At the HSE06 level, BiCdSe2I [C2/m] shows a computed band gap of 2.03 eV.
Measurements on TiO2 (Pbcn) find an optical gap of 3.18 eV (nanostructure, roughly, taken as an indirect gap, at an unstated temperature, by EELS and diffuse reflectance, on a nanocrystalline powder). According to HSE06, columbite titanium dioxide has a computed band gap of 4.24 eV.
At the r2SCAN level, FrIBr [I4/mmm] shows a computed band gap of 2.38 eV.
According to G0W0 with spin-orbit coupling, CsTl2F3 [P-3m1] has a computed band gap of 5.08 eV.
At the HSE06 level, Li3La3Sb4 [I-43d] shows a computed band gap of 0.58 eV.
Experimentally, InBr (Cmcm) has a band gap of 2.13 eV (single crystal, 2 K, wavelength-modulated absorption). According to DD-RSH-CAM with spin-orbit coupling, InBr [Pm-3m] has a computed band gap of 1.39 eV.
According to r2SCAN+U, FeTiO3 (iron(II) titanate) [P1] has a computed band gap of 1.29 eV.
According to rev-vdW-DF2, PbLuCuSe3 [Cmcm] has a computed band gap of 0.99 eV.
According to r2SCAN, Eu2RhH4 [I4/mmm] has a computed band gap of 0.00 eV.
According to DD-r2SCANH with spin-orbit coupling, PbGaTaO6 [P312] has a computed band gap of 3.32 eV.
According to GW (G0W0@r2SCAN), Li3P (lithium phosphide) [Fm-3m] (start: r²SCAN) has a computed band gap of 2.70 eV.
According to HSE06, K2TeO3 [Cm] has a computed band gap of 4.36 eV.